DFT results

When LiSrCo25Ni15Al4B12 in R3m is calculated with r²SCAN, the modulus of rigidity is 97 GPa and the modulus of elasticity is 252 GPa.
When LaSbTeZn in P-3m1 is calculated with r2SCAN+rVV10, the modulus of rigidity is 13 GPa and the modulus of elasticity is 35 GPa.
When Ni9Si in Cmmm is calculated with r²SCAN, the min. plasma freq. over all directions is 4.07 eV, the maximum plasma frequency over all directions is 4.95 eV, the unscreened plasma frequency along a is 4.90 eV, the ω_p (E ∥ b) is 4.07 eV, the ħω_p,c is 4.95 eV and the Fermi velocity (RMS average) is 2.99 10⁵ m/s.
We ran r²SCAN on Cd2N3Ti4 in P-6m2 and found that its calculated density is 6.64 g/cm3, its ΔE vs. competing phases is 14 meV/atom, its atomization energy per atom is 5.28 eV/atom and its electronic density of states at the Fermi level N(E_F) is 0.49 per eV per atom.
When Gd2LuMg2Si3O11N in I-4 is calculated with an estimate of Ce³⁺'s light (PBEsol ΔSCF and a learned potential's force constants), the estimated Ce³⁺ Stokes shift is 0.35 eV and the est. emission FWHM per band (Ce³⁺ doublet, 300 K) is 260 meV.
When ClGa2HP2 in Pmn21 is calculated with r2SCAN+rVV10, the calculated density is 3.34 g/cm3, the ΔE vs. competing phases is 16 meV/atom and the atomization energy per atom is 3.42 eV/atom.
When Al5Ga4Sb9 in I-4m2 is calculated with r2SCAN+rVV10, the ionisation energy of a hydrogen-like donor is 11.5 meV, the a_B* of a hydrogen-like donor is 47.2 angstrom and the static relative permittivity ε_r screening a point charge is 13.3.
When GeSc2Se in R-3m is calculated with HSE, the calculated density is 4.80 g/cm3 and the ΔE vs. competing phases is 4 meV/atom.
When Bi2Ca6Cl5KSe in I4mm is calculated with r²SCAN, the magnetic moment per atom is 0.00 μB/atom.
When 1T-ZrTe2 in P-3m1 is calculated with r2SCAN+rVV10, the modulus of rigidity is 20 GPa and the modulus of elasticity is 49 GPa.
When the (0001) surface of Mg11Al2O2(NH)2(CN2)9Cl2 in P-3m1 is calculated with r2SCAN+rVV10 (remark: the crystal distorts in a learned potential), the depth of the conduction band minimum below the vacuum level in semilocal DFT is 0.84 eV and the ionization potential (semilocal DFT) is 1.33 eV.
We ran r²SCAN on the (100) surface of Ba4Pb2Ga3Ta3O18 in Imm2 and found that its VBM depth below vacuum is 6.01 eV.